DFT results

tetragonal HfIr₂B₂ (#139)
functional: MACE-MPA-0 (machine-learned potential)
remark: without LO-TO splitting
ω_max(Γ): 518 1/cm

cubic Lu₂NiZn (#225)
functional: r2SCAN+rVV10
computed band gap: 0.00 eV

orthorhombic aluminium tetraoxycarbide (#36), biaxial ε∥ = +0.5%, (001) plane
functional: HISS
computed Eg (direct): 5.963 eV

tetragonal Mo₃In (#123)
functional: PBEsol
lowest q = 0 optical phonon frequency ν_opt (minus sign if imaginary): 121.5 1/cm

In5GaAs4Sb2 (C222)
functional: WC
remark: doubtful: it includes the strain energy of another functional's geometry
E_form: -0.14 eV atom⁻¹

cubic FrCsAgInCl₆ (#216)
functional: PET-MAD-S 1.6 (machine-learned potential)
polycrystalline transverse sound velocity: 1.825 km/s
Debye temperature derived from elastic moduli: 197.0 K

Hf3S4Te2 (P-3m1)
functional: rVV10
bulk elastic modulus: 34 GPa

monoclinic Ga₄PSb₃ (#8)
functional: r²SCAN
V/N: 26.5 Å³/atom

PtNi5 (P4/mmm)
functional: PBEsol
N(E) within ~0.2 eV of EF: 1.663 states/eV per atom
spin polarization ratio near the Fermi energy: -74.41 %
largest local magnetic moment (spin contribution): 0.698 μB

tetragonal LaMg₂Si₂ (#139)
functional: WC
N(E) within ~0.2 eV of EF: 0.460 states/eV per atom

tetragonal CdHg₄Se₅ (#82)
functional: MACE-MPA-0 (machine-learned potential)
bulk elastic modulus: 39 GPa

tetragonal triiron silicide (#139)
functional: HSE12s
remark: doubtful: it relaxed to a cell whose proportions differ from the given one's by over 8%
computed band gap: 0.00 eV
measured: Fe3Si (Fm-3m): band gap = 0 eV (metallic, no gap)

MgMoO4 (C2/c)
functional: LDA
V/N: 10.9 Å³/atom
measured: MgMoO4 (C2/m): volume = 13.23 Å³/atom (293 K, diffraction)

ilmenite cadmium metastannate
functional: r²SCAN
a-axis lattice constant: 5.476 Å
c-axis length: 15.02 Å
crystal density: 7.129 g/cm^3
⟨dNN⟩: 2.087 Å
average distance d_avg from Cd to the 6 nearest atoms: 2.346 Å
measured: a = 5.454, c = 14.968 Å (ilmenite); CdSnO3 (perovskite type, Pnma): density = 7.615 g/cm³ (X-ray cell volume)

tetragonal MgCdZn₂Te₄ (#82)
functional: r²SCAN
me*: 0.13 mₑ

cubic Sn₃InO (#221), biaxial ε∥ = +2%, (001) plane
functional: SevenNet-l3i5 (machine-learned potential)
strain energy: 1.591 meV per atom
average in-plane normal stress (+ tensile, − compressive): 0.535 GPa